First-principles data

[N12] NbAsP (C2/m, No. 12): volume = 16.2 Å³/atom
[GGA-PBEsol] Ba₂Fe₂OS₂F₂ (I4/mmm, No. 139): volume = 17.1 Å³/atom; vs experimental value: volume 18.03 Å³/atom (diffraction)
[r2SCAN+SOC] SrCaMgS₃ (C2/c, No. 15): volume = 22.8 Å³/atom
[r²SCAN] Na₂ZnSnSe₂S₂ (C2, No. 5): volume = 26.5 Å³/atom
[SevenNet-l3i5 (machine-learned potential)] thortveitite (Sc2Si2O7) (C2/m), -1.2% biaxial strain in the (001) plane: volume = 11.7 Å³/atom; vs experimental value: unstrained Sc2Si2O7 (C2/m): volume 11.47 Å³/atom (diffraction)
[PET-OMAD-S (machine-learned potential)] LaIrZn (P-6m2, No. 187): volume = 21.4 Å³/atom
[r²SCAN] Sc₆IrRuPt₄ (C2/m, No. 12): volume = 17.2 Å³/atom
[PBEsol+D3(BJ)] Cs2Ca2AsP (P4mm): volume = 32.7 Å³/atom